DFT results

We ran r²SCAN+rVV10 on monoclinic S$_{6}$Te$_{2}$ (P2$_{1}$/c) and found that its formation energy is 0.05 eV/atom.

When the (213) surface of tetragonal BeP$_{2}$Sn (I$\bar{4}$2d) is calculated with r2SCAN (remark: may be polar), the surface energy is 1.09 J/m2.

When triclinic AuP$_{5}$Sb$_{4}$ (P$\bar{1}$) is calculated with r²SCAN+rVV10, the volume is 24.3 Å³/atom.

We ran PBEsol on tetragonal Co$_{2}$PdY$_{2}$ (I4/mmm) and found that its calculated band gap is 0.00 eV.

We ran r²SCAN+rVV10 on orthorhombic Fe$_{2}$RbS$_{3}$ (Cmcm) and found that its calculated band gap is 1.35 eV.

When Th11Os14Ta4B2O20 (P4/mmm) is calculated with r2SCAN, the net magnetic moment is 0.00 μB/atom.

Experiment gives GaNbO4 (C2) a volume of 12.59 Å³/atom (diffraction). We ran r2SCAN on monoclinic GaNbO$_{4}$ (C2/m) and found that its volume is 12.4 Å³/atom.

When the (100) surface of Na2BeB2O5 (P21) is calculated with r2SCAN, the ionization energy is 5.64 eV.